## AsLaPt (P-6m2, No. 187)
vdW-DF2 results
remark: without LO-TO splitting
maximum zone-center phonon frequency (no LO-TO splitting): 150 1/cm

## rhombohedral barium titanate, +1.5% [11-20] uniaxial strain
r2SCAN meta-GGA results
remark: without LO-TO splitting
maximum zone-center phonon frequency (no LO-TO splitting): 529 1/cm
experiment: unstrained BaTiO3 (R3m): highest zone-centre phonon 522 cm⁻¹ (single crystal, Raman scattering)

## AlO3Ti (R-3, No. 148)
MACE-MPA-0 (machine-learned potential) results
remark: without LO-TO splitting
maximum zone-center phonon frequency (no LO-TO splitting): 693 1/cm

## PdPtSb2Sr2 (Pc, No. 7)
r2SCAN meta-GGA results
remark: without LO-TO splitting
maximum zone-center phonon frequency (no LO-TO splitting): 193 1/cm

## BrCa2H2I (P4mm, No. 99)
PBEsol+D3(BJ) results
remark: doubtful: it relaxed to a cell whose proportions differ from the given one's by over 8%; without LO-TO splitting
maximum zone-center phonon frequency (no LO-TO splitting): 1010 1/cm

## lithium zinc phosphate (I-4, No. 82)
MACE-MPA-0 (machine-learned potential) results
remark: without LO-TO splitting
maximum zone-center phonon frequency (no LO-TO splitting): 950 1/cm

## AuBrRb2 (P4/mmm, No. 123)
WC results
remark: without LO-TO splitting
maximum zone-center phonon frequency (no LO-TO splitting): 98 1/cm

## CuFSeSr (P4/nmm, No. 129), +1% [110] uniaxial strain
DFT (PBEsol) results
remark: without LO-TO splitting
maximum zone-center phonon frequency (no LO-TO splitting): 304 1/cm

## Cr3Ir (Pm-3n)
optB88-vdW results
remark: without LO-TO splitting
maximum zone-center phonon frequency (no LO-TO splitting): 245 1/cm

## CoCu (Pm-3m, No. 221)
HSE06 hybrid DFT results
remark: without LO-TO splitting
maximum zone-center phonon frequency (no LO-TO splitting): 226 1/cm

## cesium calcium iodide (Cmcm, No. 63), lattice parameters set to CsPbI3 values
HSE06 hybrid DFT results
remark: without LO-TO splitting
maximum zone-center phonon frequency (no LO-TO splitting): 167 1/cm

## half-Heusler titanium cobalt antimonide (F-43m, No. 216), -2% [110] uniaxial strain
DFT (PBEsol) results
remark: without LO-TO splitting
maximum zone-center phonon frequency (no LO-TO splitting): 274 1/cm
experiment: unstrained TiCoSb (half-Heusler, F-43m): highest zone-centre phonon 264 cm⁻¹ (300 K, Raman spectroscopy)

## Co5Ni (P4/mmm, No. 123)
MEAM (force field) results
remark: without LO-TO splitting
maximum zone-center phonon frequency (no LO-TO splitting): 287 1/cm

## GaHf2O (P63/mmc, No. 194)
r2SCAN meta-GGA results
remark: without LO-TO splitting
maximum zone-center phonon frequency (no LO-TO splitting): 450 1/cm

## C4HfSi3 (P-4m2, No. 115), lattice parameters set to TiSi3C4 values
r2SCAN meta-GGA results
remark: without LO-TO splitting
maximum zone-center phonon frequency (no LO-TO splitting): 914 1/cm

## Ca4AsSbO (I4mm), +1.6% biaxial strain in the (100) plane
DFT-LDA results
remark: without LO-TO splitting
maximum zone-center phonon frequency (no LO-TO splitting): 414 1/cm

## bismuth dioxide (C2/c, No. 15), -2.4% [100] uniaxial strain
HSE06 hybrid DFT results
remark: doubtful: this method may have relaxed the cell to another structure than the given one; without LO-TO splitting
maximum zone-center phonon frequency (no LO-TO splitting): 704 1/cm

## AgGeHgNaSSe3 (P1, No. 1), +2% isotropic strain within the (010) plane
PET-OMat-S (machine-learned potential) results
remark: without LO-TO splitting
maximum zone-center phonon frequency (no LO-TO splitting): 334 1/cm

## silica (P21/c, No. 14)
PET-OMat-S+D3(BJ) (machine-learned potential) results
remark: without LO-TO splitting
maximum zone-center phonon frequency (no LO-TO splitting): 1189 1/cm
experiment: SiO2 (P42/mnm): highest zone-centre phonon 966.2 cm⁻¹ (Raman)

## CdHgMg2Se4 (Pm, No. 6)
SevenNet-0 (machine-learned potential) results
remark: without LO-TO splitting
maximum zone-center phonon frequency (no LO-TO splitting): 259 1/cm

## 1T-niobium ditelluride
BEEF-vdW results
remark: without LO-TO splitting
maximum zone-center phonon frequency (no LO-TO splitting): 254 1/cm
experiment: NbTe2 (monoclinic distorted 1T, C2/m): highest zone-centre phonon 254.1 cm⁻¹ (Raman spectroscopy)

## AsIMgZn (R-3m, No. 166)
PET-OMat-S+D3(BJ) (machine-learned potential) results
remark: without LO-TO splitting
maximum zone-center phonon frequency (no LO-TO splitting): 288 1/cm

## AgK2O4Sb (I-4, No. 82), +2% biaxial strain parallel to (001), zero out-of-plane strain
DFT (PBEsol) results
remark: without LO-TO splitting
maximum zone-center phonon frequency (no LO-TO splitting): 653 1/cm

## alpha-AuF6O2, under 4 GPa pressure
HSE06+D3(BJ) results
remark: without LO-TO splitting
maximum zone-center phonon frequency (no LO-TO splitting): 2020 1/cm